Task: estimate the PBE result for β-quartz SiO2 ([1-100] axis strained uniaxially by +4.5%).
Answer: volume 14 Å³ per atom
In the lab, unstrained SiO2 (P6222) shows a volume of 13.23 Å³/atom (diffraction).

Q: What does SevenNet-l3i5 (machine-learned potential) give for NbMoSe2Te2 [P2/m]?
A: The volume is 27 Å³ per atom.

Task: estimate the r²SCAN result for hafnium titanium nitride (HfTi5N6) [#2] (biaxially strained by -1.2% in the (100) plane).
Answer: volume 10 Å³ per atom

Task: estimate the PET-OMat-S (machine-learned potential) result for niobium tungsten oxide (NbWO5) [#107] (pressure: 6 GPa).
Answer: volume 18 Å³ per atom

Q: What does PBE give for D022 NbPd3 [I4/mmm]?
A: The volume is 16 Å³ per atom.
As measured, it has a volume of 14.90 Å³/atom (diffraction).

Task: estimate the PBE result for Ba3SrNb2O9 [P63/mmc] (at 6 GPa).
Answer: volume 16 Å³ per atom
In the lab, Ba3SrNb2O9 (P63/mmc) at ambient pressure shows a volume of 16.33 Å³/atom (diffraction).

Q: What does SevenNet-0 (machine-learned potential) give for CuAu-type PtNi (pressure: 8 GPa)?
A: The volume is 13 Å³ per atom.

Q: What does PET-OMat-S (machine-learned potential) give for BaPd2Sb2 [P4/mmm]?
A: The volume is 26 Å³ per atom.

Task: estimate the PET-OMat-S+D3(BJ) (machine-learned potential) result for cadmium chloride (CdCl2) [#166] (biaxially strained by +3% in the (0001) plane).
Answer: volume 26 Å³ per atom
Experimentally, unstrained CdCl2 (R-3m) has a volume of 24.94 Å³/atom (diffraction).

Task: estimate the PBEsol result for calcium zinc oxide (CaZn2O3) [#156].
Answer: volume 14 Å³ per atom

Task: estimate the PBE+D3(BJ) result for ordered W0.75Mo0.25Se2 [#25].
Answer: volume 20 Å³ per atom

Q: What does PET-OMAD-S (machine-learned potential) give for B2 ScAl [#221] (biaxially strained by -1.2% in the (001) plane)?
A: The volume is 19 Å³ per atom.

Task: estimate the PET-OMat-S+D3(BJ) (machine-learned potential) result for GaAl4PAs4 [#160] (biaxially strained by -2% in the (0001) plane).
Answer: volume 22 Å³ per atom

Task: estimate the PET-OMAD-S (machine-learned potential) result for Sn3S2Se [#71] (biaxially strained by -2% in the (100) plane).
Answer: volume 24 Å³ per atom

Task: estimate the PET-MAD-S 1.6 (machine-learned potential) result for Al3P2As [#44] (biaxially strained by +0.8% in the (001) plane).
Answer: volume 21 Å³ per atom

Q: What does PET-OMat-S (machine-learned potential) give for Zn2GeSiN4 [P21] (+4.5% biaxial strain in the (100) plane)?
A: The volume is 12 Å³ per atom.